| crystal | symmetry | expt. | method | remark | result |
|---|---|---|---|---|---|
| orthorhombic InVO3 | Pnma | - | r²SCAN+U | the magnetic order is undecided | largest local moment 1.53 Bohr magnetons; net magnetization 0.00 T; energy by which FM order is favored over the best competing order -1 meV per magnetic atom |
| tetragonal MnFe2CoPt4 | P4/mmm | - | r2SCAN meta-GGA | - | largest local moment 3.96 Bohr magnetons; net magnetization 0.58 T; abs(P(E_F)) 55 %; energy by which FM order is favored over the best competing order -63 meV per magnetic atom |
| LiCrO2 | Cmc21 | LiCrO2 (R-3m): ordered moment = 2.68 μB (for Cr, give or take 0.13) | r²SCAN+U | - | largest local moment 2.40 Bohr magnetons; net magnetization 0.00 T; energy by which FM order is favored over the best competing order -56 meV per magnetic atom |
| monoclinic AlB8 | Pm | - | r2SCAN meta-GGA | the magnetic order is undecided | largest local moment 0.11 Bohr magnetons; net magnetization 0.02 T; abs(P(E_F)) 16 % |
| cubic Pb4Ni4O13 | F-43m | - | r2SCAN meta-GGA | - | largest local moment 0.57 Bohr magnetons; net magnetization 0.17 T; abs(P(E_F)) 35 %; energy by which FM order is favored over the best competing order 13.4 meV per magnetic atom |
| hexagonal Sr4CoPd3As4 | P63/mmc | - | DFT (PBEsol) | - | largest local moment 1.29 Bohr magnetons; net magnetization 0.09 T; abs(P(E_F)) 45 %; energy by which FM order is favored over the best competing order 25 meV per magnetic atom |
| SrBiCoSbO6 | Ama2 | - | r²SCAN+U | - | largest local moment 2.57 Bohr magnetons; net magnetization 0.00 T; energy by which FM order is favored over the best competing order -4 meV per magnetic atom |
| Cu2O(SO4) | Fddd | Cu2O(SO4) (monoclinic dolerophanite, C2/m): ordered moment = 0.86 μB (for Cu, 1.5 K, neutron powder diffraction); CuS0.5O2.5 (alloy, C2/m): saturation moment per atom = 0.0575 μB (along b, 1.5 K, neutron diffraction) | r²SCAN+U | - | largest local moment 0.70 Bohr magnetons; net magnetization 0.00 T; energy by which FM order is favored over the best competing order -10.5 meV per magnetic atom |
| orthorhombic CaV4CoInSi | Pmm2 | - | r2SCAN meta-GGA | the magnetic order is undecided | largest local moment 1.94 Bohr magnetons; net magnetization 0.09 T; abs(P(E_F)) 3 %; energy by which FM order is favored over the best competing order 0.0 meV per magnetic atom |
| monoclinic Cu2NiCl6 | C2/m | - | r²SCAN+U | - | largest local moment 1.66 Bohr magnetons; net magnetization 0.00 T; energy by which FM order is favored over the best competing order -20 meV per magnetic atom |
| orthorhombic Sr4CaSi2 | Pmc21 | - | r2SCAN meta-GGA | the magnetic order is undecided | largest local moment 0.15 Bohr magnetons; net magnetization 0.02 T; abs(P(E_F)) 48 % |
| triclinic Ni2Mo2Cl11 | P-1 | - | r²SCAN+U+rVV10 | - | largest local moment 2.06 Bohr magnetons; net magnetization 0.06 T; energy by which FM order is favored over the best competing order -58 meV per magnetic atom |
| Co2ZrSe3 | P21/m | - | r²SCAN+rVV10 | - | largest local moment 2.02 Bohr magnetons; net magnetization 0.21 T; abs(P(E_F)) 17 % |
| orthorhombic LiV2Cr2Co2B12 | Immm | - | r2SCAN meta-GGA | - | largest local moment 1.63 Bohr magnetons; net magnetization 0.00 T; abs(P(E_F)) 0.00 %; energy by which FM order is favored over the best competing order -88 meV per magnetic atom |
| orthorhombic NdFeTe3 | Cmcm | - | r²SCAN+rVV10 | 4f moments left out | largest local moment 3.02 Bohr magnetons; net magnetization 0.00 T; abs(P(E_F)) 0.00 %; energy by which FM order is favored over the best competing order -55 meV per magnetic atom |
| tetragonal VTeF | P42/mmc | - | r²SCAN+rVV10 | - | largest local moment 1.65 Bohr magnetons; net magnetization 0.39 T; abs(P(E_F)) 100 %; energy by which FM order is favored over the best competing order 35 meV per magnetic atom |
| rhombohedral NbMoO2 | R-3m | - | r2SCAN meta-GGA | - | largest local moment 0.66 Bohr magnetons; net magnetization 0.00 T; abs(P(E_F)) 0.00 %; energy by which FM order is favored over the best competing order -22 meV per magnetic atom |
| MoCo3Ni3 | R3 | - | r2SCAN meta-GGA | - | largest local moment 1.86 Bohr magnetons; net magnetization 0.93 T; abs(P(E_F)) 25 %; energy by which FM order is favored over the best competing order 48 meV per magnetic atom |
| rhombohedral Li2GeIrO6 | R3 | - | r2SCAN meta-GGA | the magnetic order is undecided | largest local moment 1.01 Bohr magnetons; net magnetization 0.00 T |
| tetragonal Mn4GeSe2 | I4/mmm | - | r²SCANh | - | largest local moment 4.24 Bohr magnetons; net magnetization 0.00 T |
| rhombohedral AuIrO4 | R-3m | - | r²SCAN+rVV10 | the magnetic order is undecided | largest local moment 0.28 Bohr magnetons; net magnetization 0.11 T; abs(P(E_F)) 8 %; energy by which FM order is favored over the best competing order 0.0 meV per magnetic atom |
| monoclinic MnBAs2O8 | C2 | - | HSE06 hybrid DFT | the magnetic order is undecided | largest local moment 3.20 Bohr magnetons; net magnetization 0.00 T; energy by which FM order is favored over the best competing order -1 meV per magnetic atom |
| Li2Mg2Ni2IrO8 | Cmm2 | - | r²SCAN+U | - | largest local moment 1.60 Bohr magnetons; net magnetization 0.00 T; energy by which FM order is favored over the best competing order -88 meV per magnetic atom |
| Co2TaGe | P63/mmc | - | r2SCAN meta-GGA | - | largest local moment 0.63 Bohr magnetons; net magnetization 0.00 T; abs(P(E_F)) 0.00 %; energy by which FM order is favored over the best competing order -6 meV per magnetic atom |